Compound, Symmetry, expt., Method, Result
IrCuBi₂O₈, "Cmmm, No. 65", -, r2SCAN+U, number of electrons in occupied 6s states per Bi atom 1.2; centre of gravity of the occupied Bi 6s states with respect to the Fermi energy -9.71 eV; number of electrons in occupied 6p states per Bi atom 1.1; centre of gravity of the occupied Bi 6p states with respect to the Fermi energy -5.40 eV; number of electrons in occupied 3d states per Cu atom 9.2; centre of gravity of the occupied Cu 3d states with respect to the Fermi energy -3.80 eV
3R-WS₂, "R3m, No. 160", optical gap 2.07 eV (3R), DFT-HSE06, calculated band-gap energy 1.60 eV
TaInO₄, "Pnc2, No. 30", "TaInO4 (P2/c): bulk modulus 179 GPa (powder, X-ray diffraction under pressure)", DFT-r2SCAN, bulk modulus K 182 GPa
Ac2SiCl2, P-3m1, -, DFT-HSE06, calculated smallest direct gap 1.07 eV; calculated band-gap energy (incl. SOC) 0.98 eV; calculated minimum direct band gap with spin-orbit coupling 0.98 eV